Simulation summary

PdNi (C2/m), (100) surface, 17.4 Å slab / DFT (PBE) / magnetic moment 0.56 μB per atom
InGaSe2 (Cm) / HSE03 / theoretical smallest direct gap 1.085 eV
Ca₂AuN (P2₁/m), neutral vacancy on the Ca sublattice (15-fold site), 32-atom supercell / DFT (PBEsol) / theoretical energy separation between the highest filled and lowest empty states 0.000 eV
Ge₃Si (R3m), (112̄0) surface, d_slab = 9.9 Å, hydrogen termination / DFT (PBE) / theoretical smallest direct gap 1.122 eV
calcium molybdate (I4₁/a), (001) surface, 8.3 Å slab / DFT-LDA / theoretical Eg 3.36 eV; vs measured: bulk CaMoO4 (I41/a): band gap 4.76 eV (single crystal, optical absorption edge)
WGeSi (I4mm), (110) surface, 11.6 Å film / DFT (PBE) / surface energy γ 1.96 J/m2
luzonite-type Ga3InP4 (P-43m), Co substituting for Ga, 1 in 12 / DFT (PBEsol) (remark: doubtful) / energy of substitution 1.65 eV
ferroelectric lithium tantalate (R3c) / r2SCAN meta-GGA (remark: doubtful: it includes the strain energy of another functional's geometry) / ΔEf -2.98 eV atom⁻¹; vs measured: formation enthalpy -1416 kJ/mol (rhombohedral, powder, 298 K, oxide melt solution calorimetry with thermochemical cycle)
HZO (I4̄m2) / r2SCAN meta-GGA / a-axis length 3.996 Å / lattice constant c 10.60 Å / mass density 6.550 g/cm³ / average nearest-neighbor distance ⟨dNN⟩ 2.062 Å / Zr–neighbour distance averaged over the 6 closest atoms 2.099 Å
MgCdZn₆O₈ (Pm) / AM05 / theoretical Eg 0.83 eV
Al₃B₂P₅ (Cm), S-on-P substitution (next to 1 Al and 3 B), sublattice concentration 1/15 / LAK (remark: doubtful: it includes the strain energy of another functional's geometry) / energy of substitution 0.49 eV
LaAu, slab model of the (110) surface, ~10 Å thick / DFT (PBE) / WF 2.16 eV
Ga₃Al₃P₄As₂ (Pmm2), neutral H interstitial, supercell size: 24 atoms, reference: pure elements / DFT (PBE) / defect formation enthalpy ΔHf 1.74 eV
Nb₂W₂S₅Se₃ (P3m1), neutral S-on-W antisite defect (next to 3 S and 3 Se), supercell size: 36 atoms, reference: pure elements / r2SCAN+rVV10 (remark: doubtful: it includes the strain energy of another functional's geometry) / defect formation enthalpy ΔHf 5.78 eV
Cd₂MgS₃ (P3m1) / HSE06@PBE / theoretical Eg 2.55 eV
GaAlN2, (110) film, about 8 Å thick ({100} on the underlying cubic axes) / DFT (PBEsol) / E_vac − E_CBM 3.42 eV
GeSiO₄ (Cc), (010) surface, 4.4 Å slab / DFT (PBE) / average nearest-neighbor distance ⟨dNN⟩ 1.659 Å / z_max − z_min of the slab's atomic positions 2.527 Å / shortest interatomic distance d_min 1.624 Å
ScAlN₂ (R3m), (112̄0) surface, 11.5 Å slab / HSE06 hybrid DFT / theoretical smallest direct gap 2.920 eV
BaBiO₂Cl (Cmcm) / MACE-MPA-0 (machine-learned potential) / atomic volume 23.5 A^3/atom
tantala (Cmmm) / revPBE / theoretical max. energy gap near EF 2.084 eV / theoretical energy separation between the highest filled and lowest empty states 2.084 eV; vs measured: Ta2O5 (phase not stated): band gap 3.9 eV
tetragonal stannous oxide, atomically thin sheet, number of layers: 2 / DFT-LDA / theoretical smallest direct gap 2.005 eV; vs measured: bulk SnO (P4/nmm): smallest direct gap 2.5 eV
Mg₃ZnS₄ (P6̄m2), Li-on-Zn substitution, sublattice concentration 1/4 / HSEsol (remark: doubtful) / total magnetic moment per cell 0.500 μ_B / maximum atom-resolved spin moment 0.035 μ_B
BaFe₂P₂ (I4/mmm), (101) surface, 14.5 Å slab / DFT-LDA (remark: doubtful: it includes the strain energy of another functional's geometry) / surface energy γ 1.92 J/m2
yttrium chromite (Pnma), (100) surface, 11.0 Å slab / DFT (PBEsol) (remark: not the ground state) / surface energy γ 1.58 J/m2